| Compound | Symmetry | Case | Method | Result | experiment |
|---|---|---|---|---|---|
| RuSeTe | P213, No. 198 | - | HSE06 | theoretical largest gap near EF 1.231 eV; theoretical gap between the highest occupied and lowest unoccupied levels 1.231 eV | - |
| chalcopyrite MgGeP2 | - | Zr substituting for Mg, 1 in every 10 substituted | HSE06 | theoretical largest gap near EF 1.014 eV; theoretical gap between the highest occupied and lowest unoccupied levels 0.615 eV; M_tot per cell 2 μB; maximum site-projected spin moment 0.762 μB | undoped MgGeP2 (sphalerite, F-43m): band gap 2.0 eV |
| NaMgSb | P4/nmm, No. 129 | - | WC | theoretical largest gap near EF 1.082 eV; theoretical gap between the highest occupied and lowest unoccupied levels 1.082 eV | - |
| 2H-AgAlO2 | - | Cu substituting for Ag, 1 in every 8 substituted | HSE06 | theoretical largest gap near EF 2.741 eV; theoretical gap between the highest occupied and lowest unoccupied levels 2.741 eV | undoped AgAlO2 (orthorhombic β, Pna21): band gap 2.95 eV |
| ZnGa2O4 | I41/amd | - | vdW-DF2 | theoretical largest gap near EF 2.606 eV; theoretical gap between the highest occupied and lowest unoccupied levels 2.606 eV | - |
| 4H-SnS2 | P63mc | Zn substituting for Sn, 1 in 8 | HSE06 | theoretical largest gap near EF 0.963 eV; theoretical gap between the highest occupied and lowest unoccupied levels 0.000 eV; M_tot per cell 2 μB; maximum site-projected spin moment 0.216 μB | undoped SnS2 (4-layer polytype, P63mc): band gap 2.22 eV (optical absorption) |
| Ag3TaSe2Te2 | Cmm2, No. 35 | - | HSE06 | theoretical largest gap near EF 2.020 eV; theoretical gap between the highest occupied and lowest unoccupied levels 2.020 eV | - |
| cubic Hf3N4 | I-43d, No. 220 | Pd substituting for Hf, x_Pd = 16.7% | PBEsol | theoretical largest gap near EF 0.267 eV; theoretical gap between the highest occupied and lowest unoccupied levels 0.147 eV | undoped Hf3N4 (cubic Th3P4 type, I-43d): band gap 1.8 eV (nearly direct; spectroscopy combined with theory, soft X-ray spectroscopy) |
| Hf3TiS4Se4 | - | Y substituting for Hf (site 2 of 3) in a sheet, 1 in every 9 substituted | LDA | theoretical largest gap near EF 0.324 eV; theoretical gap between the highest occupied and lowest unoccupied levels 0.000 eV | - |
| InGaAl5P7 | R3m, No. 160 | - | HSE06 | theoretical largest gap near EF 1.778 eV; theoretical gap between the highest occupied and lowest unoccupied levels 1.778 eV | - |
| InGa7P6Sb2 | Pm, No. 6 | neutral P on the Sb site (next to 4 Ga), calculated in a cell of 32 atoms | GW (G0W0@r²SCAN) | theoretical largest gap near EF 1.338 eV; theoretical gap between the highest occupied and lowest unoccupied levels 1.338 eV | - |
| baddeleyite TiO2 | - | Mg substituting for Ti, 1 in every 8 substituted | DD-RSH-CAM | theoretical largest gap near EF 1.500 eV; theoretical gap between the highest occupied and lowest unoccupied levels 1.150 eV; M_tot per cell 2 μB; maximum site-projected spin moment 0.837 μB | undoped TiO2 (anatase, I41/amd): band gap 3.3 eV |
| SnSb2Te4 | R-3m | Li substituting for Sn, 1 in 4 | HSE06 | theoretical largest gap near EF 0.683 eV; theoretical gap between the highest occupied and lowest unoccupied levels 0.000 eV | - |
| triclinic CaGe2O5 | - | - | LDA | theoretical largest gap near EF 3.045 eV; theoretical gap between the highest occupied and lowest unoccupied levels 3.045 eV | - |
| Si8Ge3Sn5 | P1, No. 1 | B substituting for Si (site 5 of 8), 1 in every 16 substituted | HSE06 | theoretical largest gap near EF 0.401 eV; theoretical gap between the highest occupied and lowest unoccupied levels 0.000 eV | - |
| Sb2S3 | - | sheet | sX-LDA | theoretical largest gap near EF 1.231 eV; theoretical gap between the highest occupied and lowest unoccupied levels 1.231 eV | - |